Simulation summary

crystal & symmetry & expt. & functional & remark & result \\
\hline
galenobismutite (PbBi2S4) & - & - & LAK & it relaxed far from the starting structure & computed energy gap 1.54 eV \\
YBCO-124 (Ba2YCu4O8) & - & - & rev-vdW-DF2 & - & ΔEf -1.84 eV/atom \\
Bi4Ge3O12 & I-43d & band gap 4.1 eV (eulytite, 298 K, approximate value) & r²SCAN0 & - & computed Eg (direct) 6.19 eV \\
NaBrO3 & P2_13 & shear modulus 16.69 GPa (cubic, single crystal, 300 K, Hill average of single-crystal constants, adiabatic, ultrasonic pulse), Poisson's ratio 0.265 (cubic, single crystal, 298 K, Hill average of single-crystal constants, adiabatic, ultrasonic pulse), C11 57.3 GPa (single crystal), C12 16.28 GPa (single crystal) & DFT (PBEsol) & - & modulus of elasticity in shear (isotropic) 17.7 GPa; Young's modulus (isotropic average) 44.2 GPa; ν_iso 0.247; C11 55.9 GPa; C12 15.7 GPa; C13 15.7 GPa \\
α-Na2B4O7 & - & - & vdW-DF2 & - & unit cell dimension a 6.615 Å; b-axis length 8.722 Å; cell length c 10.594 Å; interaxial angle alpha 93.41 °; lattice angle β 94.73 °; lattice angle γ 90.76 ° \\
Cd12Ge17B8O58 & P-4 & - & DFT (r2SCAN) & - & cohesive energy (Ec) 4.93 eV/atom \\
RbOs2O6 & Fd-3m & - & BEEF-vdW & - & net spin moment 0.00 Bohr magnetons per atom \\
Ba2SmInSe5 & Cmc2_1 & - & hybrid DFT (HSE06) & 4f levels left out & computed energy gap 2.04 eV \\
ErSi2 & P6/mmm & - & DFT (r2SCAN) & - & mean atomic volume 18.5 Å3/atom \\
Cr3Si-type V3Ge & - & volume 13.65 Å³/atom (diffraction) & DFT (r2SCAN) & - & mean atomic volume 13.3 Å3/atom \\
cubic perovskite TlMnCl3 & Pm-3m & - & hybrid DFT (HSE06) & - & modulus of elasticity in shear (isotropic) 17.2 GPa; Young's modulus (isotropic average) 44.5 GPa; ν_iso 0.290; C11 60.6 GPa; C12 22.6 GPa; C13 22.6 GPa \\
GaCl3 & C2/m & formation enthalpy -525 kJ/mol (298 K, thermochemical tables) & HSE06+D3 & - & ΔEf -1.30 eV/atom \\
CrBr3 & R-3 & saturation moment per atom 0.7125 μB (single crystal, 2 K, magnetometry) & LAK & - & net spin moment 0.75 Bohr magnetons per atom \\
gamma′-Ni3Al & Pm-3m & ordered moment 0.075 μB (cubic Cu3Au type (L1_2), for Ni, magnetisation) & vdW-DF3-opt2 & - & site-resolved spin magnetic moment of Ni 0.26 Bohr magnetons \\
geikielite (MgTiO3) & - & formation enthalpy -1570 kJ/mol (298 K, Kubaschewski's thermochemical tables) & r²SCANh & - & ΔEf -3.27 eV/atom \\
cubic perovskite EuTiO3 & - & EuTiO3 (I4/mcm): saturation moment per atom 1.386 μB (powder, in a saturating field, 1.3 K, saturation magnetisation above 1.4 T) & RPBE & in its own antiferromagnetic order & net spin moment 0.00 Bohr magnetons per atom \\